Calculated properties

crystal, space group, system, functional, theoretical E_g^dir [eV], measured
GeSi3C4, P3m1, -, HSE06@PBE, 4.348, -
sodium lithium barium antimonide NaLiBa2Sb2, P-62m, -, PW91, 0.790, -
zirconium selenide ZrSe2, Pca21, -, HSE03, 1.363, ZrSe2 (P-3m1): smallest direct gap = 1.61 eV
Zr2N2ClBr, Pmm2, -, r2SCAN meta-GGA, 2.256, -
tungsten molybdenum sulfide W2MoS6, Cm, "+2.4% biaxial strain in the (001) plane, other dimensions held", GFN1-xTB (tight binding), 1.669, -
indium gallium aluminum oxide InGaAl2O6, Cm, +0.5% biaxial strain in the (001) plane, DFT-LDA, 2.654, -
HgZnSe2, P63mc, -, HSE06 hybrid DFT, 0.455, -
calcium strontium hafnium oxide CaSrHf2O6, P4/mmm, at 12 GPa, HSE06@PBE, 5.911, -
HfWO5, Pmn21, -, HSE06@PBE, 2.580, -
gallium aluminum arsenide GaAlAs2, Cm, +0.8% biaxial strain in the (100) plane, GGA-PBEsol, 0.867, -
MgTiO3, C2/m, +3% biaxial strain in the (001) plane, revTPSS, 2.904, unstrained MgTiO3 (R-3): band gap = 3.7 eV (298 K)
Zn10SSe8Te, Cm, -2% biaxial strain in the (001) plane, PBE+D3(BJ), 1.046, -
sillimanite (Al2SiO5), -, -, HSE06@PBE, 6.942, "band gap = 9.1 eV (single crystal, XPS valence edge plus core-level electron energy loss onset)"
Ga2AlAsSb2, Imm2, "-3% biaxial strain in the (001) plane, other dimensions held", MS2, 0.674, -
magnesium zinc oxide Mg2ZnO3, I4/mmm, -0.8% biaxial strain in the (001) plane, PBE0@PBE, 5.845, -
lead hafnium titanium oxide Pb3HfTi2O9, Cmmm, -, HSEsol, 3.274, -